Computed values

| crystal | space group | system | measured | functional | remark | result |
|---|---|---|---|---|---|---|
| Al3InP3As | No. 25 | neutral antisite phosphorus on the indium sublattice (PIn), 32-atom cell | - | HISS | - | calculated widest gap near the Fermi level 0.956 eV |
| Al2O3 | No. 60 | germanium at the aluminum position (GeAl), 1 in 16 | undoped Al2O3 (R-3c): band gap 9.0 eV | DD-r²SCANH | - | calculated widest gap near the Fermi level 3.890 eV; calculated gap between filled and empty levels 3.267 eV; net spin moment of the cell 1 μB; largest spin moment on one atom 0.265 μB |
| Cd4Zn2S3Te3 | P1 | neutral Cd vacancy (site 2 of 4), 24-atom cell | - | HSE06 | doubtful: the run may have ended in a false, metastable or unconverged electronic or spin state | calculated widest gap near the Fermi level 1.082 eV; calculated gap between filled and empty levels 0.000 eV |
| CuBSSe | No. 9 | - | - | HSE06 | - | calculated widest gap near the Fermi level 2.372 eV; calculated gap between filled and empty levels 2.372 eV |
| Al3GaAs2Sb2 | No. 160 | - | - | HSE06 | - | calculated widest gap near the Fermi level 0.533 eV; calculated gap between filled and empty levels 0.533 eV |
| Al5As4Sb | Imm2 | neutral Sb-on-Al antisite (next to 4 As), 30-atom cell | - | DD-r²SCANH | doubtful | calculated widest gap near the Fermi level 0.719 eV |
| thiospinel MnSc2S4 | - | neutral sulfur vacancy defect (VS), 28-atom cell | - | MS0 | not the ground state; doubtful: the moment doesn't fit the electron count, so bands are partly filled on this k-mesh | calculated widest gap near the Fermi level 1.181 eV; calculated gap between filled and empty levels 0.000 eV |
| La4Cu4O4SSe3 | P4mm | neutral O vacancy, 32-atom cell | - | HSEsol+SOC | - | calculated widest gap near the Fermi level 1.290 eV; calculated gap between filled and empty levels 0.970 eV |
| InCa3Na3P4 | No. 186 | neutral phosphorus vacancy defect (VP) (4-fold site), 44-atom cell | - | PBEsol | doubtful: the moment doesn't fit the electron count, so bands are partly filled on this k-mesh | calculated widest gap near the Fermi level 0.969 eV; calculated gap between filled and empty levels 0.000 eV |
| Al2BaO4 | No. 182 | - | Al2BaO4 (P63): band gap 5.8 eV (approximate) | LDA | - | calculated widest gap near the Fermi level 4.005 eV; calculated gap between filled and empty levels 4.005 eV |
| Al2B3N5 | I-4m2 | Si substituting for B (site 2 of 2), 6.67% Si | - | r2SCAN | - | calculated widest gap near the Fermi level 3.130 eV; calculated gap between filled and empty levels 0.000 eV |
| BaPbHgO2Br2 | Cm | Li substituting for Hg, 1 in 4 | - | HSE06 | - | calculated widest gap near the Fermi level 2.465 eV; calculated gap between filled and empty levels 1.395 eV; net spin moment of the cell 1 μB; largest spin moment on one atom 0.762 μB |
| tetragonal BiOBr | - | - | band gap 2.8 eV (matlockite (PbFCl type), approximate) | GW (G0W0@r²SCAN) | - | calculated widest gap near the Fermi level 3.184 eV; calculated gap between filled and empty levels 3.184 eV |
| AlZnSiN3 | No. 1 | boron at the aluminum position (BAl), 1 in 6 | - | SOGGA11 | - | calculated widest gap near the Fermi level 3.558 eV; calculated gap between filled and empty levels 3.558 eV |
| orthorhombic ZnCu2SiSe4 | - | - | band gap 2.35 eV (roughly, a direct gap, at room temperature, by electrolyte electroreflectance, on a single crystal) | r²SCAN+rVV10 | - | calculated widest gap near the Fermi level 0.945 eV; calculated gap between filled and empty levels 0.945 eV |
| gamma-GaSe | - | tantalum at the gallium position (TaGa) (site 2 of 2), 1 in 14 | undoped GaSe (R3m): band gap 2.0 eV | HSE06+D3(BJ) | - | calculated widest gap near the Fermi level 1.261 eV; calculated gap between filled and empty levels 1.261 eV; net spin moment of the cell 2 μB; largest spin moment on one atom 1.241 μB |